First-principles data

r2SCAN meta-GGA run on NbTiBiO6 [#33], (210) surface finished: surface energy per unit area = 0.75 J/m2
r²SCAN+rVV10 run on TiPdAl [P63/mmc] finished: largest site-resolved magnetic moment = 0.40 Bohr magnetons, volume magnetization μ_0M = 0.00 T, absolute DOS spin polarization at E_F = 0.00 %, ferromagnetic stabilization energy relative to the lowest competing magnetic order = -10 meV per magnetic atom
r2SCAN meta-GGA run on ScMnRh2 [P4/mmm] finished: elongation of the Wulff polyhedron = 1, flatness of the equilibrium crystal shape = 1.04, average surface energy γ_avg of the Wulff particle = 2.034 J/m2, formation energy of a 5-nanometer particle = -0.556 eV atom⁻¹, particle sphericity from the Wulff construction = 0.96
r2SCAN meta-GGA run on Nb3TiC4 [#166] finished: bulk modulus B = 299 GPa
r²SCAN+rVV10 run on NbThGe2 [#62] finished: average volume per atom = 21.0 Å^3/atom
r2SCAN meta-GGA run on perovskite TiYO3 finished: average volume per atom = 11.5 Å^3/atom [measured: volume = 11.55 Å³/atom (293 K, diffraction)]
r²SCAN+rVV10 run on TiSi2-type TiGe2, (001) surface finished: E_vac − E_F = 4.21 eV
r²SCAN+rVV10 run on Nb5Se2 [#139] finished: crystal density = 7.82 g cm⁻³, decomposition energy ΔE_d (compound minus competing phases) = 13 meV/atom, cohesive energy E_c = 6.10 eV atom⁻¹, DOS at the Fermi level = 0.62 per eV per atom